When Ca3Cu2O4Cl2 in I4/mmm (-2.4% uniaxial strain parallel to [001]) is calculated with r2SCAN, the lattice constant a is 3.846 Å, the lattice constant c is 21.02 Å, the density is 4.082 g/cm³, the mean distance to the nearest neighbour is 2.227 Å, the shortest distance from Ca to its first shell of neighbours is 2.463 Å and the longest distance from Ca to its first shell of neighbours is 2.488 Å. In the lab, unstrained Ca3Cu2O4Cl2 (I4/mmm) shows a = 3.863 Å (powder). When NaLaZr2O6 in Cmmm is calculated with PBEsol+U, the electron effective mass is 0.67 electron masses. When GaAs in P63/mmc (at 1.5 GPa) is calculated with GFN1-xTB (tight binding), the volume is 26.3 Å³ per atom. Experimentally, GaAs (F-43m) at ambient pressure has a volume of 22.59 Å³/atom (diffraction). When a sheet of GeSSe (+3% biaxial strain in its plane) is calculated with LDA (remark: without LO-TO splitting), the highest zone-center phonon is 360 cm⁻¹.